Within r²SCAN+U, AgCuNiF₆ (#163) is found to have a formation energy of -1.82 eV atom⁻¹.

Within DFT (r2SCAN), IrPtP (P21/c) is found to have a formation energy of -0.43 eV atom⁻¹.

AuTeO₄ (#65) was studied in r²SCAN+rVV10, where its formation energy equals -0.54 eV atom⁻¹.

Within r²SCAN+rVV10, SrCa2AsCl3 (P4/mmm) is found to have a formation energy of -2.35 eV atom⁻¹.

Within r²SCAN+rVV10, CsRbCuBr₄ (#11) is found to have a formation energy of -1.34 eV atom⁻¹.

CaGaSbO₅ (#15) was studied in DFT (r2SCAN), where its formation energy equals -2.27 eV atom⁻¹.

BaSn2F6 (C2/c) was studied in DFT (r2SCAN), where its formation energy equals -3.00 eV atom⁻¹.

ScZrAs₂ (#166) was studied in DFT (r2SCAN), where its formation energy equals -1.45 eV atom⁻¹.

Ni15GaGe4 (P4/mmm) was studied in DFT (r2SCAN), where its formation energy equals -0.25 eV atom⁻¹.

Gd₂Ni₃Si₅ (#72) was studied in DFT (r2SCAN), where its formation energy equals -0.79 eV atom⁻¹.

Within DFT (r2SCAN), Au₈AlSn₂ (#12) is found to have a formation energy of -0.08 eV atom⁻¹.

HfTa2Si2 (P4/mbm) was studied in DFT (r2SCAN), where its formation energy equals -0.70 eV atom⁻¹.

Sc6P2Te3Se (C2/m) was studied in DFT (r2SCAN), where its formation energy equals -1.59 eV atom⁻¹.

LaNi2SiH (Cmcm) was studied in DFT (r2SCAN), where its formation energy equals -0.66 eV atom⁻¹.

TmCoC (#131) was studied in DFT (r2SCAN), where its formation energy equals -0.43 eV atom⁻¹.

RaCd2Sb2 (P-3m1) was studied in r²SCAN+rVV10, where its formation energy equals -0.63 eV atom⁻¹.

CaPt₂Ga₄ (#62) was studied in DFT (r2SCAN), where its formation energy equals -0.77 eV atom⁻¹.

Sr2PdAl7 (P-4m2) was studied in DFT (r2SCAN), where its formation energy equals -0.38 eV atom⁻¹.

Within r²SCAN+U, Ag₃PuBr₇ (#8) is found to have a formation energy of -0.92 eV atom⁻¹.

Within DFT (r2SCAN), Sc₄Pd₁₅Sn (#123) is found to have a formation energy of -0.79 eV atom⁻¹.

Li₃TiPt₄ (#139) was studied in DFT (r2SCAN), where its formation energy equals -0.78 eV atom⁻¹.

Y₂MgGa (#123) was studied in DFT (r2SCAN), where its formation energy equals -0.40 eV atom⁻¹.

Sc₂Mg₃Al₃ (#6) was studied in DFT (r2SCAN), where its formation energy equals -0.24 eV atom⁻¹.

Within DFT (r2SCAN), Mg₂IrGe (#194) is found to have a formation energy of -0.53 eV atom⁻¹.

Within DFT (r2SCAN), Rh₃Ir₅ (#25) is found to have a formation energy of -0.02 eV atom⁻¹.

Within DFT (r2SCAN), Ca₃Au₄Al₄ (#71) is found to have a formation energy of -0.74 eV atom⁻¹.

Fe3Al (P4/mmm) was studied in DFT (r2SCAN), where its formation energy equals -0.14 eV atom⁻¹. In the lab, Fe3Al (Fm-3m) shows a formation enthalpy of -78 kJ/mol (assessed experimental data).

Within DFT (r2SCAN), La5Sn2Sb (I4/mcm) is found to have a formation energy of -0.92 eV atom⁻¹.

Within DFT (r2SCAN), Pd₈Cu₂Au₃ (#10) is found to have a formation energy of 0.00 eV atom⁻¹.

W2Mo3Si3 (Ibam) was studied in DFT (r2SCAN), where its formation energy equals -0.30 eV atom⁻¹.

Sr₅In₂ (#72) was studied in DFT (r2SCAN), where its formation energy equals -0.38 eV atom⁻¹.

Within DFT (r2SCAN), Ta₂ZnGa₂Al₃ (#115) is found to have a formation energy of -0.26 eV atom⁻¹.